Simulation summary

SevenNet-l3i5 (machine-learned potential) run on orthorhombic TaNb3Ni4Pt4 (space group Pmm2) finished: mean atomic volume = 15 Å3/atom
GGA-PBEsol run on monoclinic Au7Ag3 (space group C2/m) finished: mean atomic volume = 17 Å3/atom
r2SCAN meta-GGA run on L12 YbIn3 finished: mean atomic volume = 24 Å3/atom; vs measured: volume = 24.60 Å³/atom (diffraction)
PET-OMat-S (machine-learned potential) run on MgNiSi (space group P4/nmm) finished: mean atomic volume = 15 Å3/atom
GGA-PBEsol run on orthorhombic MgGaAlO4 (space group Imma) finished: mean atomic volume = 10 Å3/atom
GGA-PBEsol run on tetragonal Ta4VMn5 (space group P4/mmm) finished: mean atomic volume = 13 Å3/atom
GGA-PBEsol run on hexagonal Mg3Y3Cu2Ga (space group P-62m) finished: mean atomic volume = 21 Å3/atom
r2SCAN meta-GGA run on hexagonal Sr3CoC3N3 (space group P63/m) finished: mean atomic volume = 18 Å3/atom
PET-MAD-S 1.6+D3(BJ) (machine-learned potential) run on MgHg3SeTe3 (space group P1) finished: mean atomic volume = 33 Å3/atom
GGA-PBEsol run on monoclinic AgZn2GaTe4 (space group Pm) finished: mean atomic volume = 29 Å3/atom
GGA-PBEsol run on orthorhombic TaSi2C3 (space group Cmc21) finished: mean atomic volume = 11 Å3/atom
PET-OMAD-S (machine-learned potential) run on monoclinic La3In2Ga2 (space group C2/m) finished: mean atomic volume = 27 Å3/atom
PET-OMAD-S (machine-learned potential) run on monoclinic BaSrPbGe (space group C2) finished: mean atomic volume = 34 Å3/atom
MACE-MPA-0 (machine-learned potential) run on monoclinic K2IBr3 (space group C2/m) finished: mean atomic volume = 46 Å3/atom
OFR2 run on Y6AgAuZn4 (space group I4/mmm) finished: mean atomic volume = 22 Å3/atom
GGA-PBEsol run on tetragonal NbCuAl (space group I4mm) finished: mean atomic volume = 14 Å3/atom
GGA-PBEsol run on rhombohedral AlMg2SbO6 (space group R3) finished: mean atomic volume = 10 Å3/atom
r2SCAN meta-GGA run on Mg4Zn4TeSe7 (space group Pm) finished: mean atomic volume = 25 Å3/atom
MACE-MPA-0 (machine-learned potential) run on tetragonal Cr12GaSn2 (space group I4/m) finished: mean atomic volume = 13 Å3/atom
r2SCAN meta-GGA run on orthorhombic Ca2Ni (space group Cmcm) finished: mean atomic volume = 28 Å3/atom
GGA-PBEsol run on tetragonal Zr5Ga3 (space group I4/mcm) finished: mean atomic volume = 19 Å3/atom
GGA-PBEsol run on rhombohedral Mg3Hf2 (space group R-3m) finished: mean atomic volume = 22 Å3/atom
MACE-MPA-0 (machine-learned potential) run on AgAl3 (space group Pmmn) finished: mean atomic volume = 17 Å3/atom
GGA-PBEsol run on monoclinic Cd2Zn3SSe4 (space group C2) finished: mean atomic volume = 24 Å3/atom